{"formula": "BaZrGe2O7", "sg": "Imma, orthorhombic", "xc": "DFT-PBEsol", "volume [Å³ per atom]": 11.7}
{"formula": "ordered SnS0.5Se0.5", "case": "ultrathin sheet", "xc": "PET-OMat-S (machine-learned potential)", "remark": "without LO-TO splitting", "highest zone-center phonon frequency [cm⁻¹]": 269}
{"formula": "Mn3Se2", "sg": "P4mm, tetragonal", "case": "[100]–[001] shear strain: +6.75%", "xc": "DFT-r2SCAN", "net magnetic moment [μB per atom]": 2.61}
{"formula": "CdI2-type zirconium(IV) selenide", "case": "lattice parameters set to SnSe2 values", "xc": "DFT (LDA)", "remark": "doubtful: the gap is so narrow that the bands may be crossed or inverted", "calculated band gap [eV]": 0.04, "experiment": "unstrained ZrSe2 (1T, P-3m1): band gap = 1.2 eV"}